Simulation summary

## monoclinic Ga2Li2SeS3 [Cm]
DFT (r2SCAN) results
calculated energy gap: 0.46 eV

## orthorhombic CrSBr [Pmmn]
HSE03 results
largest local magnetic moment (spin contribution): 3.101 μ_B
expt.: ordered moment = 3.09 μB (orthorhombic FeOCl-type, for Cr, 1.8 K, neutron powder diffraction)

## hexagonal Al3B3N3Sb2P [P-62m]
DFT (LDA) results
remark: doubtful: it includes the strain energy of another functional's geometry
ΔH_mix relative to AlBNP (P-6m2) and AlBNSb (P-6m2): -44.90 meV per atom

## MgO
DFT-PBE results
calculated direct band gap: 4.460 eV
expt.: band gap = 7.8 eV (direct)